{"formula": "Zr₃Ag₄Ge₂", "sg": "P-62m", "case": "ε_biax = -3% in the (0001) plane", "xc": "PBE", "density of states within about 0.2 eV of the Fermi level [states/eV per atom]": 0.388, "energy relative to the unstrained cell [meV/atom]": 8.770, "mean in-plane stress, positive in tension [GPa]": -3.170}
{"formula": "Zn₅S₂SeTe₂", "sg": "R3m", "xc": "Stillinger-Weber (force field)", "shear modulus (Hill average) [GPa]": 35.49, "Young's modulus (Hill average) [GPa]": 94.74, "elastic constant C11 [GPa]": 170.9, "elastic constant C12 [GPa]": 83.22, "elastic constant C13 [GPa]": 61.18, "elastic constant C33 [GPa]": 124.7}
{"formula": "HgCoF₄", "sg": "Pbcn", "xc": "PBE+U", "lattice constant a [Å]": 4.719, "lattice constant b [Å]": 13.62, "lattice constant c [Å]": 5.311}
{"formula": "Cr₂Br₅", "sg": "C2/c", "xc": "LDA", "volume [Å³/atom]": 24.8}
{"formula": "HfTi2W3N6", "sg": "P3m1", "case": "-1% biaxial strain in the (0001) plane", "xc": "vdW-DF", "density of states within about 0.4 eV of the Fermi level [states/eV per atom]": 0.369}
{"formula": "Ta₃Mo₃Co₇", "sg": "R3m", "xc": "MACE-MPA-0 (machine-learned potential)", "remark": "without LO-TO splitting", "highest zone-center phonon [cm-1]": 291}
{"formula": "TaRu₂", "sg": "Fd-3m", "xc": "rSCAN", "density of states within about 0.2 eV of the Fermi level [states/eV per atom]": 1.186}
{"formula": "SnPb2S3", "sg": "I4/mmm", "case": "-0.75% uniaxial strain along [001]", "xc": "PBE", "remark": "doubtful: the gap is so narrow that the bands may be crossed or inverted", "calculated smallest direct gap [eV]": 0.048}
{"formula": "Na₆NI₃", "sg": "Fm-3m", "xc": "PBEsol", "calculated band gap [eV]": 0.59}
{"formula": "BaMnCoAs₂", "sg": "I-4m2", "xc": "PBE", "remark": "doubtful", "volume [Å³/atom]": 20.8}
{"formula": "V2H", "sg": "C2/m", "case": "+3% biaxial strain in the (001) plane, other dimensions held", "xc": "PBEsol", "density of states within about 0.2 eV of the Fermi level [states/eV per atom]": 0.724, "mean Fermi velocity [10⁵ m/s]": 3.359, "energy relative to the unstrained cell [meV/atom]": 22.41, "mean in-plane stress, positive in tension [GPa]": 11.96}
{"formula": "gamma-CuBr", "case": "under uniaxial strain of -0.8% in the [110] direction", "xc": "TASK", "calculated smallest direct gap [eV]": 1.701, "expt.": "unstrained CuBr (zinc blende, F-43m): band gap = 2.91 eV (300 K)"}
{"formula": "Ag₅CdGe₂", "sg": "Pmm2", "xc": "PBEsol", "density [g/cm³]": 9.568, "mean distance to the nearest neighbour [Å]": 2.838, "lattice constant a [Å]": 4.638, "lattice constant b [Å]": 5.858, "lattice constant c [Å]": 5.091, "mean distance from the Ge site to its 12 nearest neighbours [Å]": 2.903}
{"formula": "Cs2MnCoF6", "sg": "P4/mmm", "xc": "PBE+U", "magnetic moment [μB/atom]": 0.20, "expt.": "Cs2MnCoF6 (12R, R-3m): saturation moment per atom = 0.199 μB"}
{"formula": "MgTiO₃", "sg": "P4mm", "xc": "vdW-DF-C09", "volume [Å³/atom]": 12.1, "expt.": "MgTiO3 (R-3): volume = 10.26 Å³/atom (diffraction)"}
{"formula": "SrPbCl4", "sg": "R-3m", "xc": "PBEsol", "calculated band gap [eV]": 4.01}